Formula, Symmetry, Case, Theory, Remark, Result, measured
CaNiGe, P4/nmm, "(100) surface, 8.3 Å film", PBEsol, -, work function 3.32 eV, -
Zr13Re2Te12, Cm, dopants far apart, PBEsol, doubtful, interaction energy of the pair (negative for attraction) 1.108 eV, -
Ir8Te9S3, P1, -, optB88-vdW, doubtful: it includes the strain energy of another functional's geometry, energy of mixing from Ir2S3 and Ir2Te3 in the Pbcn structure 85.12 meV/atom, -
NaAlI4 (sodium tetraiodoaluminate), I-4, "(100) surface plane, film thickness 14.3 Å", HISS+SOC, -, calculated smallest direct gap 5.118 eV, -
MgS (magnesium sulfide), P63mc, "(10-10) surface plane, film thickness 3.5 Å", HSE06@PBE, -, calculated band gap 2.13 eV, -
petedunnite (CaZnSi2O6), C2/c, "B substitutional on Si (BSi), substitution level 1/8", HSE06, -, calculated widest gap near the Fermi level 3.728 eV; calculated gap between filled and empty levels 2.410 eV; net spin moment of the cell 1 μB; largest spin moment on one atom 0.639 μB, -
Sr8MgIn2, Immm, -, r²SCAN, -, density of states within about 0.4 eV of the Fermi level 0.801 states/eV per atom, -
InTaO3, C2/m, -, HSE06, -, calculated smallest direct gap 2.304 eV, -
AgCd2AlS4, I-42m, -, LDA, -, bulk modulus 74 GPa, -
In6P5As, Pm, "Sn substituting for As, 1 in 4", HSE06, doubtful: it includes the strain energy of another functional's geometry, substitution energy 2.14 eV, -
Rb4Au2O, C2/m, "(010) surface, 6.5 Å film", PBEsol, -, ionization energy 3.06 eV, -
Y2PtIn, P4/mmm, "(110) surface, 7.5 Å film", rMS-RPBEl, doubtful: it includes the strain energy of another functional's geometry, surface energy 0.97 J/m2, -
Tl2Cu2GeTe4, Fmm2, "(110) surface plane, film thickness 16.5 Å", r²SCAN, -, ionization energy 5.01 eV, -
Rb8Na4Bi3As, Imm2, -, PBEsol, -, shear modulus (Hill average) 7.52 GPa; Young's modulus (Hill average) 18.81 GPa; highest zone-centre vibration of the computed cell 146.9 cm⁻¹; energy of mixing from Rb2NaBi and Rb2NaAs in the P63/mmc structure 6.667 meV/atom; Poisson's ratio (Hill average) 0.251; longitudinal speed of sound in a polycrystal 2.447 km/s, -
α-strontium metasilicate, -, "Na substitutional on Sr (NaSr) (site 2 of 2), substitution level 1/6", r²SCAN, -, net spin moment of the cell 1 μB; largest spin moment on one atom 0.106 μB, -
Na3LiN12, C2/m, -, HSE06, -, mean electron effective mass 1.02 m_e, -
Ti2Pd2GaBi, I-42d, -, HSE06, -, calculated band gap 0.69 eV, -
BaSrMg2Bi4, I4mm, "Pb substituting for Bi (site 2 of 3), 1 in 20", mBEEF, doubtful: it includes the strain energy of another functional's geometry, substitution energy 0.85 eV, -
CuSnBi, F-43m, "Al substitutional on Sn (AlSn), substitution level 1/8", PBEsol, doubtful, substitution energy 0.03 eV, -
LaScO3 (lanthanum scandate), P21/m, "neutral La vacancy defect (VLa), 30-atom supercell", PBEsol, -, calculated widest gap near the Fermi level 3.765 eV; calculated gap between filled and empty levels 0.000 eV, undoped LaScO3 (Pnma): band gap = 6.0 eV (onset of optical conductivity)
ZnTe (zinc telluride), P6422, "(11-20) surface plane, film thickness 9.2 Å", PBEsol, -, ionization energy 4.66 eV, ZnTe (F-43m): ionisation energy = 5.79 eV
ZrCuSi2, P4/nmm, "Au substitutional on Cu (AuCu), substitution level 1/8", optB88-vdW, -, density of states within about 0.4 eV of the Fermi level 0.381 states/eV per atom, -
La3FeAl2O9, P-3m1, -, PBEsol, -, lattice constant a 5.390 Å; lattice constant c 6.609 Å, -
Zr2MoB6, P6/mmm, "neutral B vacancy defect (VB), 27-atom supercell", PBEsol, -, density of states within about 0.4 eV of the Fermi level 0.290 states/eV per atom, -